Computed values

* VNaO2 (R-3m), biaxially strained by +3% in the (001) plane, cell otherwise fixed: DFT (PBE) (remark: not the ground state) largest spin moment on one atom 1.536 μB; vs experiment: unstrained VNaO2 (C2/m): ordered moment 0.98 μB (powder, for V)
* MgCdZn2O4 (Pm): HSE06@PBE calculated band gap 2.32 eV